We ran r2SCAN meta-GGA on Tl2Sc3Te6 (No. 12) and found that its mean atomic volume is 33 Å³/atom.

When magnesium scandium sulfide (No. 227) is calculated with r2SCAN meta-GGA, the mean atomic volume is 22 Å³/atom. Experiment gives it a volume of 21.43 Å³/atom (diffraction).

We ran r2SCAN meta-GGA on TmMn6Ge6 (No. 191) and found that its mean atomic volume is 14 Å³/atom. In experiments on it, the volume is 14.71 Å³/atom (diffraction).

When LiBa2Cu (No. 194) is calculated with r2SCAN+rVV10, the mean atomic volume is 39 Å³/atom.

We ran r2SCAN meta-GGA on BaRu3Sn6 (Cmcm) and found that its mean atomic volume is 24 Å³/atom.

When CdZn2O3 (No. 9) is calculated with r2SCAN meta-GGA, the mean atomic volume is 13 Å³/atom.

When silver tungsten sulfide (No. 121) is calculated with r2SCAN+rVV10, the mean atomic volume is 24 Å³/atom.

When ScZr (No. 187) is calculated with r2SCAN meta-GGA, the mean atomic volume is 24 Å³/atom.

When CsCu2Ti2Te8 (No. 8) is calculated with r2SCAN+rVV10, the mean atomic volume is 31 Å³/atom.

We ran r2SCAN meta-GGA on YScSe3 (No. 63) and found that its mean atomic volume is 24 Å³/atom.

When Si3C (No. 115) is calculated with r2SCAN+rVV10, the mean atomic volume is 15 Å³/atom.

When Ca3MgSn2O8 (C2/c) is calculated with r2SCAN meta-GGA, the mean atomic volume is 13 Å³/atom.

We ran r2SCAN meta-GGA on Hf3Zr2Si4 (No. 14) and found that its mean atomic volume is 18 Å³/atom.

We ran HSE06+D3 on Bi4SnTe7 (No. 164) and found that its mean atomic volume is 32 Å³/atom.

We ran r2SCANh on Ag7CuCd4Si4S16 (No. 82) and found that its mean atomic volume is 22 Å³/atom.

We ran r2SCAN meta-GGA on DySnSbO6 (No. 149) and found that its mean atomic volume is 13 Å³/atom.

When Pb2TeS (No. 166) is calculated with r2SCAN+rVV10, the mean atomic volume is 30 Å³/atom.

When PSBr (No. 14) is calculated with r2SCAN+rVV10, the mean atomic volume is 26 Å³/atom.

When CaNb2N4 (No. 62) is calculated with r2SCAN meta-GGA, the mean atomic volume is 12 Å³/atom.

When U2ScNi9 (No. 160) is calculated with r2SCAN meta-GGA, the mean atomic volume is 14 Å³/atom.

When LuCoB4 (Pbam) is calculated with r2SCAN meta-GGA, the mean atomic volume is 9 Å³/atom.

When NaAg2 (No. 227) is calculated with r2SCAN meta-GGA, the mean atomic volume is 21 Å³/atom. Experimentally, it has a volume of 20.72 Å³/atom (diffraction).

When 9R-barium manganite is calculated with r2SCAN meta-GGA, the mean atomic volume is 13 Å³/atom. In the lab, it shows a volume of 12.93 Å³/atom (diffraction).

We ran r2SCAN+rVV10 on sodium bismuth sulfide (No. 166) and found that its mean atomic volume is 23 Å³/atom.